- hexagonal MnNiSi (P6̄2m): DFT (r2SCAN) n(Mn 3d) per atom summed over filled states 5.7, DOS-weighted average of E − EF over occupied Mn 3d states -2.95 eV, n(Ni 3d) per atom summed over filled states 8.9, DOS-weighted average of E − EF over occupied Ni 3d states -2.69 eV, n(Si 3p) per atom summed over filled states 3.3, DOS-weighted average of E − EF over occupied Si 3p states -4.37 eV
- rhombohedral Tl₃Y₃NpSe₈ (R3̄m): r2SCAN+rVV10 maximum local spin magnetic moment μ_spin within a sphere 3.07 Bohr magnetons
- cubic ordered Rb₀.₇₅K₀.₂₅Br (Pm3̄m): r2SCAN+rVV10 energy above the convex hull 9 meV atom⁻¹, atomization energy per atom 3.14 eV atom⁻¹, calculated density 3.28 g/cc
- monoclinic Li₂Ag₃OsO₆ (C2/m): DFT (r2SCAN) VB1–VB2 splitting in the spin channel of the VBM 0.41 eV
- Nd2Co(SO4)2(TeO3)2 (P-1): r2SCAN+U shifted to the HSE06 gap refractive index (589 nm, 32° from c) 1.78, refractive index n at 58° from [010] (λ = 589 nm) 1.85, principal refractive index at 589 nm (27° from a) 1.87
- EuRu2Si2 (I4/mmm): DFT (r2SCAN) magnetic moment per atom 1.40 μ_B/atom
- tetragonal Y₂NbMnSi₂ (P4̄m2): DFT (r2SCAN) Re εr at 633 nm wavelength 8.2, imaginary part of the dielectric function at 633 nm 16
- rhombohedral La₃MgAl₈ (R3m): DFT (r2SCAN) average Bader volume of La 23.5 Å³, average Bader volume of Mg 8.4 Å³, average Bader volume of Al 22.5 Å³
- tetragonal ScAgSn₂ (P4/mmm): DFT (r2SCAN) zz component of the Sc electric-field-gradient tensor in its principal axis system -0.17 ×10²¹ V/m², EFG asymmetry parameter η at the Sc site 0.00, Sc NQCC (absolute value) 0.922 MHz, max. NQR freq. (Sc) 0.198 MHz, zz component of the Ag electric-field-gradient tensor in its principal axis system 1.75 ×10²¹ V/m², EFG asymmetry parameter η at the Ag site 0.00
- rhombohedral ordered Na₀.₅Li₂.₅Sn₂ (R3m): DFT (r2SCAN) Drude plasma frequency 2.72 eV, Fermi-surface rms average of vF 5.16 ×10⁵ m/s, bulk resistivity × electron mean free path 36.8 ×10⁻¹⁶ Ω m², min. plasma freq. 2.45 eV, maximum Drude plasma frequency 2.84 eV, resistivity scaling figure of merit ρλ for the best axis 36.0 ×10⁻¹⁶ Ω m²
- Y2ScSe4 (Imma): r2SCAN+rVV10 Re εr at 633 nm wavelength 4.8, imaginary part of the dielectric function at 633 nm 1.1
- trigonal Ni₂PtSb₆ (P3̄1m): DFT (r2SCAN) atomic volume 22.1 Å³ per atom
- Ga4Sb3As (P-43m): r2SCAN+rVV10 occupied Sb 5p band center relative to the valence band maximum -3.00 eV, n(As 4s) per atom summed over filled states 1.5, occupied As 4s band center relative to the valence band maximum -11.41 eV, n(As 4p) per atom summed over filled states 3.6, occupied As 4p band center relative to the valence band maximum -3.45 eV
- orthorhombic Sc₃CSe (Cmcm): DFT (r2SCAN) K0 97 GPa
- tetragonal BaAg₅Cd (I4̄m2): DFT (r2SCAN) average net Bader charge per Ba atom 1.25 e, average net Bader charge per Ag atom -0.29 e, average net Bader charge per Cd atom 0.18 e
- trigonal CrTiAsO₆ (P3̄1c): hybrid DFT (HSE06) computed band gap Eg 3.84 eV
- orthorhombic NiRhGe₂ (Pmn2₁): DFT (r2SCAN) CIELAB lightness L* 78, CIELAB a* 1, b* 2, CIE 1976 a,b chroma 2
- orthorhombic strontium peroxide (SrO₂) (Immm): DFT (r2SCAN) effective mass of electrons along the crystallographic b axis 0.35 m_e, me* along a 0.75 m_e, conduction-band effective mass along c 5.1 m_e
- orthorhombic MnFe₂Sn₃ (Cmmm): DFT (r2SCAN) CIELAB lightness L* 78, CIELAB a* -2, b* 8, CIE 1976 a,b chroma 8
- RuAsP (P2/m): DFT (r2SCAN) density-of-states mass of conduction electrons 1.4 m_e, Nc at 300 K 4.2e+19 per cm³, CB1–CB2 separation 0.36 eV, effective mass of holes 0.27 m_e, valence band DOS mass 0.45 m_e, effective density of states in the valence band at 300 K 7.5e+18 per cm³
- trigonal Ti₃GeCN (P3̄m1): DFT (r2SCAN) zz component of the N electric-field-gradient tensor in its principal axis system -0.19 ×10²¹ V/m², EFG asymmetry parameter η at the N site 0.00, N NQCC (absolute value) 0.093 MHz, max. NQR freq. (N) 0.070 MHz
- trigonal LaMg₃Al₈ (P3m1): DFT (r2SCAN) average Bader volume of La 23.4 Å³, average Bader volume of Mg 7.5 Å³, average Bader volume of Al 23.5 Å³
- trigonal FePtGaO₆ (P3̄1c): r2SCAN+U average net Bader charge per Fe atom 1.98 e, average net Bader charge per Pt atom 1.92 e, average net Bader charge per Ga atom 2.02 e, average net Bader charge per O atom -0.99 e
- KPuVO5 (C2/c): r2SCAN+U average Bader volume of K 19.8 Å³, average Bader volume of Pu 16.7 Å³, average Bader volume of V 7.7 Å³, average Bader volume of O 17.6 Å³
- Y3IrGe3 (C2/m): DFT (r2SCAN) average net Bader charge per Y atom 1.62 e, average net Bader charge per Ir atom -1.61 e, average net Bader charge per Ge atom -1.08 e
- Ba4CaMn2MoO12 (R3m): r2SCAN+U average Bader volume of Ba 23.2 Å³, average Bader volume of Ca 10.7 Å³, average Bader volume of Mn 6.6 Å³, average Bader volume of Mo 8.4 Å³, average Bader volume of O 13.5 Å³
- trigonal RbCdSbBr₆ (P312): r2SCAN+rVV10 shifted to the HSE06 gap long-wavelength refractive index 2.00, high-frequency dielectric constant 4.02, index of refraction n for 589 nm light 2.11, birefringence in the long-wavelength limit 0.028, Δn(589 nm) 0.038, reciprocal dispersive power 13
- trigonal EuAg₂Te₂ (P3̄m1), 151Eu Mössbauer spectroscopy: r2SCAN+rVV10 chemical isomer shift of europium with respect to EuF₃ -12.5 mm/s, Mössbauer quadrupole coupling of europium 1.29 mm/s, zz component of the Eu electric-field-gradient tensor in its principal axis system 1.03 ×10²¹ V/m², EFG asymmetry parameter η at the Eu site 0.00
- tetragonal KPa₂O₅F (P4/mmm): DFT (r2SCAN) effective hole mass parallel to the ab plane 0.65 m_e, hole effective mass along the c axis 4.8 m_e
- Nb3PN (Cmcm): DFT (r2SCAN) ε″ (interband, 0.5 eV) 132, ε″ (interband, 0.75 eV) 89, ε″ (interband, 1 eV) 56, ε″ (interband, 1.25 eV) 38, ε″ (interband, 1.5 eV) 27, ε″ (interband, 2 eV) 18
- orthorhombic silicon dioxide (SiO₂) (Cmcm): hybrid DFT (HSE06) computed lowest direct bandgap 7.24 eV, computed Eg^SOC 7.24 eV; vs expt.: SiO2 (P42/mnm): optical gap = 8.75 eV (single crystal, 290 K, optical absorption threshold); SiO2 (quartz, P3121): band gap = 9.0 eV (approximate)
- tetragonal Sc₅CoPd₄ (P4/mmm): DFT (r2SCAN) Re εr at 633 nm wavelength -3.2, imaginary part of the dielectric function at 633 nm 7.8